Li8Ag5 (space group I-43m), (411) surface; r²SCAN; surface formation energy 0.71 J/m²
Mg4GeSi (space group R-3m, #166); r²SCAN+rVV10; crystal density 2.59 g cm⁻³; energy relative to the most stable decomposition products 0 meV/atom; E_coh 2.97 eV atom⁻¹
Al7Ti3 (space group C2/m, #12), (1 1 -2) surface; r²SCAN; surface formation energy 1.54 J/m²
Pt3U (space group Pm-3m, #221); r²SCAN; cell volume per atom 17.9 Å^3/atom; vs expt.: Pt3U (P63/mmc): volume = 17.62 Å³/atom (diffraction)